First-principles data

[MACE-MPA-0 (machine-learned potential)] Lu5TiZn6 [No. 71]: V/N = 20.2 A^3/atom
[HSE06] Sc2N3 [No. 164] (remark: doubtful: it includes the strain energy of another functional's geometry): formation energy = -0.37 eV per atom
[WC] ScPt6Ga [No. 123]: computed bandgap energy = 0.00 eV
[HSE06+D3] C2H7N3O2 [P-1], at 1 GPa: distance from N to its farthest first-shell neighbor = 1.444 angstrom, change in cell volume = -3.879 %
[LAK] Ti5Si [No. 189], at 5 GPa (remark: doubtful: it includes the strain energy of another functional's geometry): ΔH relative to R32 = 53.03 meV/atom
[r2SCAN+SOC] Ca5In [C2/m] (remark: doubtful): N(E) within ~0.2 eV of E_F = 0.834 states/eV per atom
[rSCAN] Mo2Ta2S5Te3 [P3m1] (remark: doubtful): N(E) within ~0.4 eV of E_F = 0.330 states/eV per atom, electron spin polarization in an energy window around E_F = -15.69 %
[HSE06] silicon monotelluride [No. 36]: computed bandgap energy = 0.85 eV [measured: SiTe (amorphous): optical gap 1.24 eV (mobility edge to mobility edge transition, pump-probe reflectivity)]
[DD-r2SCANH] C16H22O8 [No. 2], at 1 GPa: computed minimum direct energy gap = 5.582 eV
[HSE06+D3] C26H8Br2F14N2O4 [P-1], at 0.5 GPa: computed bandgap energy = 2.54 eV
[r2SCAN] MoCu2Al [No. 123]: lowest zone-center optical phonon frequency (negative if imaginary) = 150.5 1/cm
[r2SCAN] Ga3TiSn2N2 [No. 156]: V/N = 20.4 A^3/atom
[HISS] IrGe4 [No. 152], -4.5% biaxial strain in the (0001) plane: V/N = 16.0 A^3/atom
[HSE06] NaYIn2I6 [R3]: m_e* = 1.39 m0
[PET-MAD-S 1.6+D3(BJ) (machine-learned potential)] C20H8S2 [No. 14], at 4 GPa: V/N = 8.9 A^3/atom [measured: C20H8S2 (P21/c) at ambient pressure: volume 10.75 Å³/atom (173 K, diffraction)]
[PBEsol] VW3NiSi7 [Pmm2]: V/N = 15.1 A^3/atom
[SOGGA] Gd2Pd6In [No. 164] (remark: doubtful): N(E) within ~0.2 eV of E_F = 0.387 states/eV per atom
[HSE06] Rh6Pt [No. 12], +1.6% uniaxial strain along [010], other dimensions held: N(E) within ~0.2 eV of E_F = 0.912 states/eV per atom, E_strained − E_unstrained = 4.904 meV/atom, σ_uniaxial (tensile > 0) = 7.019 GPa
[r2SCAN] Rb2KRuF6 [No. 225]: cell parameter a = 8.941 angstrom, mass per unit volume = 3.950 g/cc, mean nearest-neighbour (NN) spacing = 2.281 angstrom
[LDA] In2Ga2STe5 [Cm], +4.5% biaxial strain in the (100) plane, other dimensions held: N(E) within ~0.2 eV of E_F = 0.124 states/eV per atom
[PET-OMAD-S (machine-learned potential)] Ti4GaC3 [No. 194], -1% biaxial strain in the (0001) plane: E_strained − E_unstrained = 2.873 meV/atom, average in-plane normal stress (+ tensile, − compressive) = -3.953 GPa
[r2SCAN+D3(BJ)] C18H12N2Se2 [C2] (remark: doubtful): m_e* = 1.71 m0
[HSE06] Al2NP [R3m]: computed bandgap energy = 0.32 eV
[PET-OMAD-S (machine-learned potential)] SrBiO3 [P21/c]: V/N = 15.3 A^3/atom [measured: volume 15.38 Å³/atom (diffraction)]
[vdW-DF3-opt1] Y2TaN3O [No. 71], at 15 GPa: computed bandgap energy = 0.00 eV
[PBEsol] Ca2MnBiO6 [No. 12], -0.8% uniaxial strain along [010]: net magnetization = 0.27 Bohr magnetons per atom
[r2SCAN+D3(BJ)] ZrGe2S3Se3 [No. 8]: mass per unit volume = 4.649 g/cc, mean nearest-neighbour (NN) spacing = 2.459 angstrom, cell parameter a = 13.87 angstrom, unit-cell edge length b = 3.501 angstrom, lattice parameter c = 8.739 angstrom, conventional unit cell angle β = 106.4 deg
[r2SCAN] MgTaCu4 [F-43m]: N(E) within ~0.2 eV of E_F = 0.625 states/eV per atom
[r2SCAN] GdRu2GeC [No. 63] (remark: doubtful: it includes the strain energy of another functional's geometry): formation energy = -0.55 eV per atom
[HSE06] K3Na2AuO2Te [No. 115]: cell parameter a = 5.135 angstrom, lattice parameter c = 9.217 angstrom, mass per unit volume = 3.552 g/cc, mean nearest-neighbour (NN) spacing = 2.482 angstrom, d_min(O–first shell) = 1.995 angstrom, distance from O to its farthest first-shell neighbor = 1.995 angstrom
[r2SCAN] Zr4AlSiC2 [No. 187]: N(E) within ~0.2 eV of E_F = 0.378 states/eV per atom
[vdW-DF2] FeNbF6 [No. 225], spins ferromagnetic: net magnetization = 0.38 Bohr magnetons per atom